ZrHfN$_2$ [C2/m, monoclinic], +3.6% shear, axes [100] and [010] by DFT-PBEsol -> density of states within about 0.2 eV of the Fermi level 0.248 states/eV per atom, energy relative to the unstrained cell 6.772 meV/atom, shear stress 5.222 GPa
zinc-blende GaP [F-43m], -1.2% biaxial strain in the (001) plane by RPBE+D3 -> volume 20.8 Å³ per atom; vs observed: unstrained GaP (F-43m): volume 20.24 Å³/atom (diffraction)
Al$_2$RbCsCl$_6$ [F-43m, cubic], with the lattice vectors of CsRbTl$_2$Cl$_6$ by HSE06@PBE -> computed band gap 3.86 eV
ScAlTa2O8 [Imm2] by LAK (remark: doubtful: it includes the strain energy of another functional's geometry) -> formation energy -3.38 eV per atom